Computed values

1. BaZrS3 [P3m1], (11-20) surface, 4.5 Å film: HSE06@PBE EA 2.2 eV
2. BaAl4 [I4/mmm]: GGA-PBEsol ΔE_f -0.2 eV/atom [observed: formation enthalpy -28 kcal/mol (298 K)]
3. SnS2, freestanding sheet: HSE calculated band gap 2.5 eV
4. TiTaMo2Si8 [C222], Ga_Si center (next to 3 Mo, 5 Si, 1 Ta and 1 Ti), 12.5% Ga: r²SCAN N(E) within ~0.4 eV of E_F 0.339 states/eV per atom
5. ordered ZnS0.5Se0.5 [P3m1], (11-20) surface, 9.9 Å film: PBEsol+D3(BJ) EA 3.9 eV
6. Na2LiGaAs2 [Cmce]: HSE06@PBE calculated band gap 1.3 eV
7. YScN2 [P4/mmm]: GGA-PBE (remark: doubtful: it includes the strain energy of another functional's geometry) ΔE_f -1.7 eV/atom
8. TiCoSi [Pnma], (001) surface, 10.4 Å film: GGA-PBE N(E) within ~0.2 eV of E_F 1.091 states/eV per atom
9. zincblende AlAs [F-43m], (110) surface, 6.1 Å film: r²SCAN ionisation energy 5.6 eV [observed: AlAs (F-43m): ionisation energy 6 eV]
10. B2AlAsSb2 [P3m1]: GGA-PBEsol lattice constant a 3.795 Å, lattice parameter c 9.467 Å
11. ordered Ge0.4Si0.6O2 [C2], Al_Ge center, 1 in 4: LDA calculated largest spacing between adjacent energy levels near the Fermi level 4.531 eV, calculated ε(lowest unoccupied) − ε(highest occupied) 0.000 eV
12. zinc-blende CdSe [F-43m]: WC mean atomic volume 28 Å³/atom [observed: CdSe (P63mc): volume 28.05 Å³/atom (diffraction)]
13. 3C-Ag, Cd_Ag center, 1 in 27: r²SCAN (remark: doubtful) substitution energy -0.4 eV
14. Cs2RbSn3I9 [P-3m1]: PBE+D3 direction-averaged hole mass m_h (harmonic mean) 0.049 m₀
15. rhombohedral GeTe, (11-20) surface, 8.5 Å film: MS2 (remark: doubtful: it includes the strain energy of another functional's geometry) surface energy γ 0.3 J/m²
16. Ag2Se [P212121], (001) surface, 3.8 Å film: GGA-PBE ionisation energy 4.5 eV
17. Mn2AlB2 MAB phase [Cmmm], Fe substituting for Mn, 1 in 10: GGA-PBE lattice constant a 2.891 Å, unit-cell parameter b 11.07 Å, lattice parameter c 2.843 Å, average bond length at the dopant site (6 nearest neighbors) 2.136 Å, relative variation of the volume per atom 0.360 %
18. W3MoSi8 [P2/m], neutral W-on-Si antisite (site 3 of 4), 24-atom cell, from the pure elements: SCAN (remark: doubtful: it includes the strain energy of another functional's geometry) defect formation energy 3.8 eV
19. SnGe5Si2 [P3m1], neutral Ge-on-Si antisite (site 1 of 2), 32-atom cell, from the pure elements: GGA-PBEsol defect formation energy -0.1 eV
20. VNbO4 [P-421m]: SevenNet-l3i5 (machine-learned potential) lowest ω_opt(Γ) (< 0 if imaginary) 74.48 1/cm
21. In3GaSb4 [P-43m]: revTPSS mean atomic volume 33 Å³/atom
22. PtSTe [P-3m1], S_Pt (q = 0) center (next to 6 S), 24-atom cell, from the pure elements: r²SCAN (remark: doubtful: it includes the strain energy of another functional's geometry) defect formation energy 2.2 eV
23. ordered SnSi1.5Ge0.5N4 [Pm], V_N (q = 0) center (site 3 of 8), 28-atom cell: r²SCAN (remark: doubtful) total spin moment m_s of the cell 0.500 μ_B, largest atomic spin magnetic moment 0.058 μ_B
24. TiTaCo8Cu2 [R3m], Au_Co center (site 4 of 4), 4.17% Au: GGA-PBEsol N(E) within ~0.4 eV of E_F 1.207 states/eV per atom, spin polarization P close to the Fermi level -46.05 %, total spin moment m_s of the cell 17.8 μ_B, largest atomic spin magnetic moment 1.027 μ_B